{"compound": "CsTaF6", "space_group": "#166", "method": "DFT (PBE)", "cell volume per atom [Å³ per atom]": 20.9}
{"compound": "(NH4)2S4", "space_group": "#18", "method": "r²SCAN+rVV10", "cell volume per atom [Å³ per atom]": 14.3}
{"compound": "TlGaSe2", "space_group": "#119", "method": "HSEsol", "cell volume per atom [Å³ per atom]": 25.4, "experiment": "TlGaSe2 (I4/mcm): volume = 26.01 Å³/atom (diffraction)"}
{"compound": "Th3Ge2", "space_group": "#127", "method": "DFT (r2SCAN)", "cell volume per atom [Å³ per atom]": 26.6, "experiment": "volume = 26.51 Å³/atom (diffraction)"}
{"compound": "Pt(IO3)2", "space_group": "#2", "method": "r²SCAN+D4", "cell volume per atom [Å³ per atom]": 15.3}
{"compound": "CsUO3Cl", "space_group": "#12", "method": "DFT (r2SCAN)", "cell volume per atom [Å³ per atom]": 23.9, "experiment": "CsUO3Cl (P21/m): volume = 22.59 Å³/atom (296 K, diffraction)"}
{"compound": "YScSi3", "space_group": "Cmcm", "method": "DFT (r2SCAN)", "cell volume per atom [Å³ per atom]": 18.6}
{"compound": "Sc4NiPt6Ga6", "space_group": "Im-3m", "method": "DFT (r2SCAN)", "cell volume per atom [Å³ per atom]": 16.1}
{"compound": "DyRh2In", "space_group": "#225", "method": "DFT (PBE)", "cell volume per atom [Å³ per atom]": 18.3}
{"compound": "ScPtBe", "space_group": "#62", "system": "spin polarisation off", "method": "DFT (r2SCAN)", "cell volume per atom [Å³ per atom]": 14.9}
{"compound": "BaRu2P2", "space_group": "#139", "method": "DFT (r2SCAN)", "cell volume per atom [Å³ per atom]": 19.9}
{"compound": "Fe2ReCl10", "space_group": "#12", "method": "r²SCAN+U+rVV10", "cell volume per atom [Å³ per atom]": 23.6}
{"compound": "NaVF4", "space_group": "#109", "method": "r²SCAN+rVV10", "cell volume per atom [Å³ per atom]": 12.4}
{"compound": "EuGdCuTe3", "space_group": "#63", "method": "DFT (PBE)", "cell volume per atom [Å³ per atom]": 29.8}
{"compound": "Sr2Co2O5", "space_group": "#47", "method": "r²SCAN+U", "cell volume per atom [Å³ per atom]": 12.7, "experiment": "Sr2Co2O5 (Ima2): volume = 13.36 Å³/atom (diffraction)"}
{"compound": "Ba2SrV2O8", "space_group": "#147", "method": "DFT (PBE)", "cell volume per atom [Å³ per atom]": 20.6}